DFT results

KNaMnF4 (Amm2) / HSE06 / highest spin moment of any atom: 4.187 μ_B
Ni₂HfO₄ (P2₁) / r2SCAN / highest spin moment of any atom: 1.690 μ_B
Cr₅CuGe₃ (P6₃/mcm) / PBE / highest spin moment of any atom: 2.290 μ_B
CrAlCl₆ (R3) / rev-vdW-DF2 / highest spin moment of any atom: 2.819 μ_B
LiMnMo2O8 (C2/c) / PBE+U / highest spin moment of any atom: 3.870 μ_B
Eu₂ZnGa₆Pb₄ (I4/mmm) / PBE+U / highest spin moment of any atom: 6.750 μ_B
FeNiO2 (C2/m), +1% biaxial strain in the (100) plane / revPBE / highest spin moment of any atom: 3.530 μ_B / strain energy: 1.487 meV/atom / direction-averaged in-plane stress σip (positive for tension): 1.680 GPa
CaMnAsBi (I4/mmm), +4.5% biaxial (001) strain at constant perpendicular cell length / LDA / highest spin moment of any atom: 4.102 μ_B
Eu₂FeC₄ (Ibam) / PBE+U / highest spin moment of any atom: 6.670 μ_B
Li₄Mn₅Ni₃O₁₆ (Cm) / PBE+U / highest spin moment of any atom: 3.340 μ_B
NdOI (P4/nmm), at 8 GPa / r2SCAN / highest spin moment of any atom: 2.674 μ_B
CoAl₂O₄ spinel, biaxially strained by +3.6% in the (001) plane / PBE / highest spin moment of any atom: 2.686 μ_B; vs experiment: unstrained CoAl2O4 (spinel, Fd-3m): ordered moment = 2.4 μB (powder, for Co, 1.6 K, zero-field 59Co NMR with measured hyperfine coupling)
CsFeNiF₅ (Imma) / r2SCAN / highest spin moment of any atom: 3.690 μ_B
Sr₄MnTaO₈ (Cmmm) / r2SCAN / highest spin moment of any atom: 3.720 μ_B
VMoTe4 (P-6m2) / r²SCAN+rVV10 / highest spin moment of any atom: 1.203 μ_B
Ca₂Ni₂SiO₇ (P4̄2₁m) / r2SCAN / highest spin moment of any atom: 1.870 μ_B